crystal & space group & case & experimental value & functional & remark & computed bandgap energy [eV] \\
\hline
TiNb5 & Cmmm, No. 65 & at 5 GPa & - & HSE03 & - & 0.00 \\
Pb5SnS4Se2 & P-3m1 & -1.2% biaxial strain in the (11-20) plane & - & hybrid DFT (HSE06) & - & 0.44 \\
GaAl3As2Sb2 & P-4m2, No. 115 & on the lattice of GaAl3P2Sb2 & - & DFT (r2SCAN) & - & 1.19 \\
BaInBO3F2 & P63/m & - & - & hybrid DFT (HSE06) & - & 5.54 \\
Ag2SiSe3 & C2/c & on the lattice of Ag2SiS3 & - & hybrid DFT (HSE06) & - & 0.54 \\
CaMgZn2Al & I-4m2, No. 119 & +1.5% biaxial strain in the (001) plane & - & SOGGA & - & 0.00 \\
Zn3HgW2O8 & P1, No. 1 & -2.4% uniaxial strain along [001] & - & LC-ωPBE & - & 6.21 \\
ordered In0.5Ga0.5N & R-3m, No. 166 & -0.8% biaxial strain in the (10-10) plane & In0.5Ga0.5N (alloy, wurtzite, P63mc): band gap = 1.75 eV (film, 295 K, optical absorption) & DFT (PBEsol) & - & 0.53 \\
HfPd2P2 & P-3m1, No. 164 & - & - & hybrid DFT (HSE06) & - & 0.00 \\
Zn6ZrO8 & Fm-3m, No. 225 & - & - & PBEsol+U & - & 1.51 \\
ordered MgSe0.25Te0.75 & Pmn21, No. 31 & - & - & SCAN+rVV10 & - & 3.00 \\
MgAg2HfTe4 & I-42m, No. 121 & - & - & GW (G₀W₀@r²SCAN) & - & 2.10 \\
Ba2Ga3Si & P6/mmm, No. 191 & - & - & DFT-LDA & - & 0.00 \\
Sr2LuSbO6 & C2/m, No. 12 & - & - & r²SCAN0 & - & 6.69 \\
Cd2HgZn3S6 & P3m1, No. 156 & -2% biaxial strain in the (10-10) plane & - & HSEsol+SOC & - & 1.76 \\
In2ScGaN4 & R3m, No. 160 & - & - & DFT-LDA & - & 1.23 \\
Na3TeF & Pm-3m, No. 221 & +3.6% uniaxial strain along [111] & - & hybrid DFT (HSE06) & - & 3.08 \\
PbCd3Se2S2 & C2, No. 5 & - & - & LAK & - & 1.99 \\
RbK2LaBr6 & R3, No. 146 & -0.5% biaxial strain in the (0001) plane & - & DFT (PBEsol) & - & 4.18 \\
Bi2O2Se & I4/mmm, No. 139 & -1% uniaxial strain along [100] & - & DD-RSH-CAM & - & 1.07 \\
tetragonal Cu3AsS4 & - & +1% uniaxial strain along [100] & unstrained Cu3AsS4 (I-42m): band gap = 1.2 eV & DFT (r2SCAN) & - & 0.00 \\
Al3NAs2 & I-4m2, No. 119 & -0.75% uniaxial strain along [110] & - & GLLB-SC & - & 1.06 \\
TaMoCoPt & Pmmm, No. 47 & - & - & hybrid DFT (HSE06) & - & 0.00 \\
AlYPd2 & P4/mmm, No. 123 & on the lattice of MgYPd2 & - & hybrid DFT (HSE06) & - & 0.00 \\
NaRhO2 & R3m & - & NaRhO2 (R-3m): band gap = 1.8 eV (298 K, UV-vis diffuse reflectance) & Hartree-Fock & - & 13.16 \\
SrMn2Sb2 & P-3m1, No. 164 & +1% biaxial strain in the (0001) plane & - & HISS & not the ground state; doubtful: it relaxed to a cell whose proportions differ from the given one's by over 8% & 0.45 \\
NaCl-type BaTe & - & +3% biaxial strain in the (110) plane, other dimensions held & - & HSE06@PBE & - & 2.23 \\
In2S & P-3m1, No. 164 & - & - & DFT (PBEsol) & - & 0.00 \\
Cs2KAc3Te6 & C2/m, No. 12 & - & - & HISS & - & 2.78 \\
Ca2SrI6 & P-62m, No. 189 & - & - & WC & - & 2.91 \\
MgZnO2 & R3m & - & Mg0.5Zn0.5O (alloy): band gap = 4.5 eV (film) & DFT (r2SCAN) & - & 2.21 \\
NaHgInBr6 & P312, No. 149 & - & - & DFT (PBEsol) & - & 1.83 \\